[DFT (PBEsol)] Ca2PdAuAl2Ge2 in #6: near-Fermi-level density of states (DOS, window half-width ≈ 0.4 eV) = 0.315 states/eV per atom
[DFT (r2SCAN)] Au9Ag2Sn in P4/mmm, neutral Sn-on-Ag antisite, 24-atom cell: average outward breathing displacement of the defect's nearest neighbours = 0.029 angstrom, maximum host-atom displacement Δr_max = 0.053 angstrom
[mBEEF] CsHSe in P21/m: hole effective mass mh* harmonically averaged over directions = 1.234 m0
[CAM-B3LYP] SnZrS3 in #62: computed band gap = 4.52 eV [experimental value: band gap = 1.21 eV (powder, optical measurement)]
[DFT (r2SCAN)] WNi2 in #71, (110) surface plane, 8.5 Å film: near-Fermi-level density of states (DOS, window half-width ≈ 0.2 eV) = 0.598 states/eV per atom
[MS-PBEl] LaScC in Pmmn, Ba substituting for La, 1 in 12 (remark: doubtful: it includes the strain energy of another functional's geometry): substitutional energy = 0.81 eV
[r²SCAN+rVV10] Hf2PtSe4Te2 in #8: computed band gap = 0.34 eV
[DFT (PBEsol)] Hf2Mn3Ge in #166, neutral manganese vacancy (V_Mn), 24-atom cell, from the pure elements: formation energy = 2.49 eV
[optPBE-vdW] Mg2CuGaSe4 in #121, iodine substitutional on selenium (I_Se), 1 in 20: substitutional energy = 1.08 eV
[HISS] Pt8In in #139: near-Fermi-level density of states (DOS, window half-width ≈ 0.4 eV) = 0.678 states/eV per atom
[PBEsol+SOC] Co7Pt6 in R-3m, (10-11) surface, 4.0 Å film: net magnetic moment μ = 1.21 μB per atom
[r²SCAN+SOC] Au3Cu2Zn3 in #189: near-Fermi-level density of states (DOS, window half-width ≈ 0.4 eV) = 0.288 states/eV per atom
[DFT-LDA] Pb4Cd2O4BrCl3 in P1 (remark: doubtful: it includes the strain energy of another functional's geometry): E_form = -1.30 eV per atom
[hybrid DFT (HSE06)] PbPdO2 in Imma, neutral Pb-on-Pd antisite, 32-atom cell, from the pure elements (remark: doubtful: it includes the strain energy of another functional's geometry): formation energy = 0.75 eV
[DFT (r2SCAN)] CaRhAsF in #129, neutral arsenic vacancy (V_As), 32-atom cell: average outward breathing displacement of the defect's nearest neighbours = 0.016 angstrom, maximum host-atom displacement Δr_max = 0.062 angstrom
[HSEsol] Ti6InBi in #200: near-Fermi-level density of states (DOS, window half-width ≈ 0.4 eV) = 1.171 states/eV per atom